{"formula": "NiAl", "sg": "Imma", "xc": "PBEsol", "volume [Å3/atom]": 11.9, "lab value": "NiAl (Pm-3m): volume 11.96 Å³/atom (diffraction)"}
{"formula": "BaTiNb2O8", "sg": "C2/m", "xc": "HSE06", "volume [Å3/atom]": 16.9}
{"formula": "W2IrRu", "sg": "I4/mmm", "xc": "PBEsol", "volume [Å3/atom]": 14.6}
{"formula": "TaNb2Mo5", "sg": "I4/mmm", "case": "-1% biaxial strain in the (001) plane", "xc": "r2SCAN", "volume [Å3/atom]": 16.2}
{"formula": "SnGe", "sg": "R-3m", "case": "-2% biaxial strain in the (0001) plane", "xc": "r2SCAN", "volume [Å3/atom]": 28.3}
{"formula": "ZrPdGe", "sg": "P-6m2", "xc": "WC", "volume [Å3/atom]": 16.9}
{"formula": "β-molybdenum monoboride", "xc": "OFR2", "volume [Å3/atom]": 10.3, "lab value": "MoB (I41/amd): volume 10.23 Å³/atom (diffraction)"}
{"formula": "barium fluoride (BaF2)", "sg": "P-62m", "xc": "optB88-vdW", "volume [Å3/atom]": 17.9, "lab value": "BaF2 (Fm-3m): volume 19.86 Å³/atom (diffraction)"}